First-principles data

formula	symmetry	case	expt.	functional	volume [Å³ per atom]
monoclinic Mg2MnP2O8	P21/c	-	volume = 12.46 Å³/atom (diffraction)	r2SCAN+U	12.7
rhombohedral Au2Pt3	R-3m	-	-	r2SCAN meta-GGA	16.1
wallisite (CuPbTlAs2S5)	-	treated as non-magnetic	-	r2SCANh	24.2
orthorhombic Th2NdAs3	Immm	-	-	r2SCAN+rVV10	27.0
cubic Al2Ti6C	Fm-3m	-	-	r2SCAN meta-GGA	15.5
monoclinic Os2La5O12	C2/m	-	-	HSE06 hybrid DFT	15.0
tetragonal Ba2S3	I41md	-	-	r2SCAN+U+rVV10	28.5
orthorhombic SnInPd3	Cmcm	-	-	r2SCAN meta-GGA	17.2
orthorhombic RuTiO4	Cmmm	-	-	r2SCAN meta-GGA	10.6
C15b Laves phase Ni4MgCa	-	-	-	revTPSS	13.7
monoclinic Sc2GeTe4	C2/m	-	-	r2SCAN+rVV10	29.5
trigonal NiBaTeO6	P312	-	-	r2SCAN+U	14.3
Cu2CdSnSe2S2	C2	-	-	r2SCAN+rVV10	22.5
SbO2(OH)	Fdd2	-	-	r2SCAN meta-GGA	14.0
tetragonal Ga2MgSc	P4/mmm	-	-	r2SCAN meta-GGA	18.4
monoclinic La2SrTe3	C2/m	-	-	r2SCAN+rVV10	34.6